DFT results

When InGaO3 (P63/mmc) is measured, the volume is 11.42 Å³/atom (diffraction). With r²SCAN, we obtain for InGaO3 (Pnma) a volume of 12.3 Å³/atom.
With r²SCAN, we obtain for linzhiite (iron disilicide) (remark: the magnetic order is undecided) a largest atomic moment of 0.18 μB, a magnetisation of 0.05 T, a size of the spin polarisation at Fermi level of 73 % and a lead of parallel spins over the best other order of -0.2 meV per magnetic atom.
With r²SCAN, we obtain for a (001)-oriented surface of ordered Ba0.25Sr0.75BeF4 (P-4) a surface energy of 0.45 J/m2.
Calculations on TiNi4Ga3 (R-3m) with r²SCAN yield a net moment of 0.00 μB/atom.
In the lab, AgSbS2 (phase not stated) shows a band gap of 1.72 eV. With HSE06, we obtain for silver antimony sulfide (Pnma) a computed band gap of 1.20 eV.
Calculations on ZrSi63 (P-43m) (ISPIN = 1) with r²SCAN yield a volume of 20.4 Å³/atom.
Calculations on BaDyCuSe3 (Cmcm) with r2SCAN+rVV10 (remark: 4f levels left out) yield a computed band gap of 1.16 eV.
Calculations on AgGa5Se8 (P1) with r2SCAN+rVV10 yield a volume of 24.4 Å³/atom.
Calculations on MgInAlSiO6 (P2_1) with r²SCAN yield a shear modulus of 132 GPa and a Young's modulus of 334 GPa.
Calculations on CuNbMoO6 (P21) with r²SCAN yield an energy of formation of -2.12 eV/atom.
Calculations on a (001)-oriented surface of Tc2NiRu (Cmcm) (ISPIN = 1) with r²SCAN yield a surface energy of 2.70 J/m2.
With r2SCAN+D4, we obtain for a (001)-oriented surface of ThPaSe4 (P2/m) an ionization energy of 5.06 eV.